First-principles data

| Compound | Symmetry | Case | Theory | Result | lab value |
|---|---|---|---|---|---|
| K4Br3Cl | Pm-3m, #221 | Se substituting for Br, 1 out of 12 | DFT (PBE) | cell length a 6.624 Å; doped-site bond distance d_avg, averaged over the 6 nearest neighbours 3.347 Å; relative change in mean atomic volume 0.547 % | - |
| beta-GaS | P63/mmc | - | PBE+D3(BJ) | cell length a 3.587 Å; c-axis length 15.42 Å; crystallographic density D_x 3.936 g cm⁻³; nearest-neighbor distance averaged over all atoms 2.340 Å; mean spacing of neighbouring layers 7.709 Å | a = 3.587 Å (GaS type), density = 3.75 g/cm³ (hexagonal) |
| NbVO5 | Cm | - | DFT (r2SCAN) | cell length a 12.31 Å; b-axis lattice constant 3.705 Å; c-axis length 4.012 Å; crystallographic density D_x 4.063 g cm⁻³; nearest-neighbor distance averaged over all atoms 1.767 Å; lattice parameter β (conventional cell) 90.79 deg | - |
| ZnMgSe2 | P3m1, #156 | - | DFT (PBEsol) | cell length a 4.083 Å; c-axis length 6.711 Å; crystallographic density D_x 4.244 g cm⁻³; nearest-neighbor distance averaged over all atoms 2.473 Å; minimum nearest-neighbour distance 2.441 Å | - |
| cadmium(II) selenide (CdSe) | - | (10-10) thin film, slab thickness of about 8 Å | DFT (PBE) | cell length a 4.374 Å; b-axis lattice constant 7.142 Å; nearest-neighbor distance averaged over all atoms 2.602 Å; thickness between the outermost atoms 5.591 Å | - |
| HfMg2SiO6 | R3, #146 | Sb substituting for Hf, 1 out of 4 | DFT (PBEsol) | cell length a 5.066 Å; c-axis length 13.49 Å; doped-site bond distance d_avg, averaged over the 6 nearest neighbours 2.133 Å; relative change in mean atomic volume 0.577 % | - |
| wurtzite zinc(II) sulfide | - | N substituting for S, 1 out of 18 | DFT (r2SCAN) | cell length a 3.764 Å; c-axis length 6.208 Å; doped-site bond distance d_avg, averaged over the 4 nearest neighbours 1.962 Å; relative change in mean atomic volume -2.850 % | - |
| orthorhombic germanium(II) sulfide | - | I substituting for S, 1 out of 16 | r²SCAN+rVV10 | cell length a 10.71 Å; b-axis lattice constant 3.607 Å; c-axis length 4.489 Å; doped-site bond distance d_avg, averaged over the 3 nearest neighbours 2.949 Å; relative change in mean atomic volume 2.276 % | - |
| Al2YN3 | P-3m1, #164 | Ti substituting for Al, 1 out of 8 | DFT (PBE) | cell length a 3.096 Å; c-axis length 7.629 Å; doped-site bond distance d_avg, averaged over the 6 nearest neighbours 2.136 Å; relative change in mean atomic volume 0.321 % | - |
| Nb3TaSb4 | Pmm2, #25 | - | DFT (PBE) | cell length a 3.731 Å; b-axis lattice constant 3.753 Å; c-axis length 12.26 Å | - |
| germanium(IV) nitride (Ge3N4) | I-43d, #220 | - | DFT (PBE) | cell length a 6.873 Å | - |
| MgZnO2 | P3m1 | - | DFT (PBEsol) | cell length a 3.261 Å; c-axis length 10.28 Å; crystallographic density D_x 4.268 g cm⁻³; nearest-neighbor distance averaged over all atoms 1.972 Å; minimum nearest-neighbour distance 1.962 Å | - |
| hcp Tc | P63/mmc | - | DFT (PBE) | cell length a 2.750 Å; c-axis length 4.400 Å; crystallographic density D_x 11.29 g cm⁻³; nearest-neighbor distance averaged over all atoms 2.713 Å; minimum nearest-neighbour distance 2.713 Å | a = 2.741, c = 4.397 Å (hcp, 298 K), density = 11.5 g/cm³ (hexagonal, 293.15 K) |
| monoclinic KO3Cl | - | - | DFT (r2SCAN) | cell length a 4.656 Å; b-axis lattice constant 5.569 Å; c-axis length 6.902 Å | a = 4.657, b = 5.591, c = 7.099 Å (single crystal, single-crystal X-ray diffraction, on the paper's own axes) |
| Nb2CS2 | - | sheet | DFT (PBEsol) | cell length a 3.240 Å; thickness between the outermost atoms 5.641 Å | - |
| caesium triiodide (CsI3) | Pnma, #62 | Se substituting for I (4-fold site), 1 out of 24 | DFT (PBEsol) | cell length a 10.64 Å; b-axis lattice constant 6.818 Å; c-axis length 10.25 Å; doped-site bond distance d_avg, averaged over the 2 nearest neighbours 2.758 Å; relative change in mean atomic volume -0.025 % | - |